DFT results

1. triclinic HgGe2O5 (P-1): DD-RSH-CAM with spin-orbit coupling calculated band gap 3.80 eV
2. zinc-blende magnesium selenide (F-43m), Bi_Mg: the study of a defect (r2SCAN+rVV10, against HSE06's band edges) ΔEf of the defect at midgap under optimal growth conditions for its formation 0.97 eV
3. rock-salt lead telluride (Fm-3m): HSE calculated smallest direct band-gap energy Eg,dir 1.16 eV, calculated band-gap energy (incl. SOC) 0.21 eV [observed: smallest direct gap 0.32 eV (rocksalt, 300 K), band gap 0.29 eV (bulk)]
4. CsCl-type calcium telluride: HSE calculated smallest direct band-gap energy Eg,dir 0.37 eV, calculated band-gap energy (incl. SOC) 0.36 eV [observed: CaTe (Fm-3m): optical gap 4.1 eV]
5. monoclinic TlV5Se8 (Cm): r2SCAN+rVV10 ΔHf -0.95 eV atom⁻¹
6. Ca2Mn2Ni15 (R-3m): r²SCAN minimum swap energy ΔE_swap over pairs of unlike atoms -0.06 eV
7. monoclinic Sr2Mg2P3 (C2/m): r2SCAN+rVV10 bulk modulus B0 56 GPa
8. monoclinic BiInO4 (P2/c): r2SCAN+rVV10 V/N 12.9 Å^3/atom